Computed values

DD-RSH-CAM run on KBrF6 (potassium hexafluorobromate) [R-3m, No. 166], Na_{K}, substitution level 1/8 finished: computed width of the largest electronic gap close to EF = 7.982 eV, computed E_LUMO − E_HOMO = 7.982 eV
BLYP run on Na2TaBiO6 [R3, No. 146] finished: computed width of the largest electronic gap close to EF = 1.386 eV, computed E_LUMO − E_HOMO = 1.386 eV
DFT-HSE06 run on cubic lanthana finished: computed width of the largest electronic gap close to EF = 4.990 eV, computed E_LUMO − E_HOMO = 4.990 eV [lab value: La2O3 (C-form, Ia-3): optical gap = 5.6 eV (film, onset of strong absorption, UV absorption edge)]
r²SCAN+D4 run on Ga6Al15Si2P19 [Cm], close pair finished: computed width of the largest electronic gap close to EF = 0.789 eV, computed E_LUMO − E_HOMO = 0.000 eV
revPBE0 run on Cs2ScTlI6 [R-3, No. 148], Br_{I}, substitution level 1/18 finished: computed width of the largest electronic gap close to EF = 4.166 eV, computed E_LUMO − E_HOMO = 4.166 eV
DFT-r2SCAN run on AgTaO3 [R-3c], neutral Ta vacancy, 40-atom cell finished: computed width of the largest electronic gap close to EF = 1.757 eV, computed E_LUMO − E_HOMO = 0.100 eV
HSE06+D3(BJ) run on TiS3 (titanium trisulfide) [P21/m, No. 11], Y_{Ti}, substitution level 1/8 finished: computed width of the largest electronic gap close to EF = 1.167 eV, computed E_LUMO − E_HOMO = 0.000 eV [lab value: undoped TiS3 (P21/m): optical gap = 1.0 eV (rounded literature value)]
RS-DDH run on ZnTa2N4 [Fd-3m, No. 227] finished: computed width of the largest electronic gap close to EF = 0.888 eV, computed E_LUMO − E_HOMO = 0.888 eV
evGW@r²SCAN run on Sr6ZrO8 [Fm-3m, No. 225] finished: computed width of the largest electronic gap close to EF = 6.086 eV, computed E_LUMO − E_HOMO = 6.086 eV
DD-r²SCANH run on GaSF [Pnnm, No. 58] finished: computed width of the largest electronic gap close to EF = 5.701 eV, computed E_LUMO − E_HOMO = 5.701 eV
DFT-HSE06 run on LaAuS2 [Pbcm], Cl substituting for S (5-fold site), 1 in 16 finished: computed width of the largest electronic gap close to EF = 1.909 eV, computed E_LUMO − E_HOMO = 0.000 eV
LC-ωPBE run on Ca2Mn2O2SSe [P1, No. 1], v_{Se} (q = 0), 32-atom simulation cell finished: computed width of the largest electronic gap close to EF = 6.907 eV, computed E_LUMO − E_HOMO = 6.907 eV, M_tot per cell = 0.000 μ_B, highest spin moment of any atom = 4.150 μ_B
revPBE0 run on ordered K0.5Na0.5C [Pnma, No. 62] finished: computed width of the largest electronic gap close to EF = 6.295 eV, computed E_LUMO − E_HOMO = 6.295 eV
r²SCANh run on cubic perovskite rubidium nickel fluoride, Rb_{i} (q = 0), 30-atom simulation cell (remark: doubtful: the run may have ended in a false, metastable or unconverged electronic or spin state) finished: computed width of the largest electronic gap close to EF = 3.921 eV, computed E_LUMO − E_HOMO = 0.000 eV, M_tot per cell = 0.000 μ_B, highest spin moment of any atom = 1.744 μ_B
GFN1-xTB (tight binding) run on BeAg2I4 [I-42m], Br substituting for I, 12.5% Br finished: computed width of the largest electronic gap close to EF = 3.369 eV, computed E_LUMO − E_HOMO = 3.369 eV
DFT-r2SCAN run on Cd3Zn4S7 [Cm, No. 8] finished: computed width of the largest electronic gap close to EF = 1.992 eV, computed E_LUMO − E_HOMO = 1.992 eV